Computed values

Cu2Mn3O8 (C2/m) by hybrid DFT (HSE06) → calculated Eg 2.53 eV
Ca8Nb7VO32 (P1) by G0W0 with spin-orbit coupling → calculated Eg 3.90 eV
Bi4As2S3 (P-3m1) by hybrid DFT (HSE06) → calculated Eg 0.91 eV
ordered Sr4Ga0.5Al5.5O12Se (P-4) by DFT (r2SCAN) → calculated Eg 3.47 eV
Ag2SiP2 (I-42d) by DD-RSH-CAM with spin-orbit coupling → calculated Eg 0.69 eV
Tl2GeO3 (Cmc2_1) by hybrid DFT (HSE06) → calculated Eg 3.32 eV
BaSbSe2F (P-1) by hybrid DFT (HSE06) → calculated Eg 1.88 eV
GaInZnO4 (P2_1/m) by hybrid DFT (HSE06) → calculated Eg 2.83 eV [observed: GaInZnO4 (R-3m): band gap = 3.27 eV (powder, optical gap)]